{"formula": "c-N₄Zr₃", "measured": "volume = 10.94 Å³/atom (diffraction)", "xc": "PBE", "atomic volume [A^3/atom]": 11}